The (11-20) facet of alpha-aluminum hydride (6.7 Å thick film) was studied in PBE0@PBE, where its computed VBM–CBM gap equals 4.04 eV. In the lab, bulk AlH3 (R-3c) shows an optical gap of 3.72 eV (powder, UV-vis diffuse reflectance absorption edge).

Within SCAN, Cs2TiF6 in P-3m1 is found to have a computed VBM–CBM gap of 5.48 eV.

Within r²SCAN+SOC, the (110) facet of NbVN2 in Cmc21 (7.9 Å thick film) is found to have a computed VBM–CBM gap of 0.00 eV.

Within HSE06@PBE, Al3LuO6 in Cm is found to have a computed VBM–CBM gap of 5.87 eV.

Within HSE06@PBE, the (100) facet of β-lithium sulfate (8.1 Å thick film) is found to have a computed VBM–CBM gap of 7.57 eV.

Within PBE0@PBE, the (11-20) facet of sodium yttrium fluoride (NaYF4) in R-3m (7.9 Å thick film) is found to have a computed VBM–CBM gap of 9.05 eV.

The (100) facet of In3P2Sb in I-4m2 (4.4 Å thick film) was studied in PBE, where its computed VBM–CBM gap equals 1.01 eV.

Pt2SeSTe2 in P3m1 was studied in PBE+D3(BJ), where its computed VBM–CBM gap equals 0.00 eV.

Within PBE+D3(BJ), the (010) facet of Zn3MgO4 in Amm2 (11.9 Å thick film) (remark: doubtful: the gap is so narrow that the bands may be crossed or inverted) is found to have a computed VBM–CBM gap of 0.09 eV. In experiments on Zn3MgO4 (alloy, P63mc), the band gap is 3.83 eV (film, optical absorption).

A 2D sheet of TiSSe in P63mc (2 layers thick) was studied in LDA, where its computed VBM–CBM gap equals 0.29 eV.

Within HSE06@PBE, a 2D sheet of 1T-tin diselenide (number of layers: 1) is found to have a computed VBM–CBM gap of 1.44 eV. Experimentally, bulk SnSe2 (CdI2 type (C6), P-3m1) has a band gap of 1.0 eV (indirect).

The (10-10) facet of 4H-silicon carbide in P63mc (5.3 Å layer with hydrogen surface passivation) was studied in PBEsol, where its computed VBM–CBM gap equals 3.03 eV. In experiments on bulk SiC (4H, P63mc), the band gap is 3.26 eV (300 K).

The (10-10) facet of aluminum nitride (AlN) (8.1 Å thick film) was studied in HSE06+D3(BJ), where its computed VBM–CBM gap equals 3.74 eV. Experimentally, bulk AlN (P63mc) has a band gap of 6.0 eV (direct).

The (001) facet of magnesium oxide (MgO) (8.5 Å thick film) was studied in HSEsol, where its computed VBM–CBM gap equals 4.93 eV. Experimentally, bulk MgO (Fm-3m) has a band gap of 7.8 eV.

Within rev-vdW-DF2, a 2D sheet of BiSb3Se3Te3 in Cm (number of layers: 1) is found to have a computed VBM–CBM gap of 0.57 eV.

Within HSE06, the (010) facet of InCu2ScO4 in C2/m (4.8 Å thick film) is found to have a computed VBM–CBM gap of 1.81 eV.

TiHf3CN3 in P4mm was studied in PBE, where its computed VBM–CBM gap equals 0.00 eV.

Within r²SCAN, NbW2SiGe5 in Cm is found to have a computed VBM–CBM gap of 0.00 eV.

A 2D sheet of SnGeS4 in P2/m (3 layers thick) was studied in PBE0@PBE, where its computed VBM–CBM gap equals 2.31 eV.

A 2D sheet of Mg2H2O3 in P-3m1 (3 layers thick) was studied in PBE0@PBE, where its computed VBM–CBM gap equals 5.00 eV.

Within PBE, CoIrSi2 in P21 is found to have a computed VBM–CBM gap of 0.00 eV.

Within HSE06, a 2D sheet of Sn3H (F substitution at the outermost H sites) (remark: doubtful: the k-points may have missed a band edge, or a crossing of bands) is found to have a computed VBM–CBM gap of 0.16 eV.

The (001) facet of CrB-type calcium monosilicide (7.8 Å thick film) was studied in PBE, where its computed VBM–CBM gap equals 0.00 eV.

Ge8S4Te3Se in Cm was studied in rev-vdW-DF2, where its computed VBM–CBM gap equals 0.45 eV.

Within PBE, GeSeS in Cc is found to have a computed VBM–CBM gap of 1.79 eV.

titanium disilicide (TiSi2) in Immm was studied in RPBE, where its computed VBM–CBM gap equals 0.00 eV. Experiment gives TiSi2 (ε) a band gap of 0 eV (metallic, no gap).

A 2D sheet of O1-nickel dioxide (4 layers thick) was studied in HSEsol, where its computed VBM–CBM gap equals 2.33 eV.

Within HSE06@PBE, the (010) surface of CdP2 in Pna21 (5.5 Å film) is found to have a computed VBM–CBM gap of 1.50 eV. When bulk CdP2 (P43212) is measured, the band gap is 2.06 eV (single crystal, 300 K).

6R-lead iodide in R-3m was studied in PBE+D3(BJ), where its computed VBM–CBM gap equals 2.21 eV. In the lab, PbI2 (P-3m1) shows a band gap of 2.3 eV.

Al2Ga2SbAs3 in Pm was studied in r²SCAN, where its computed VBM–CBM gap equals 0.60 eV.

A 2D sheet of BiSbSeTe2 in R3m (number of layers: 1) was studied in GLLB-SC, where its computed VBM–CBM gap equals 1.39 eV.

The (110) facet of strontium carbonate (SrCO3) in Pnma (5.6 Å thick film) was studied in PBE0@PBE, where its computed VBM–CBM gap equals 6.00 eV.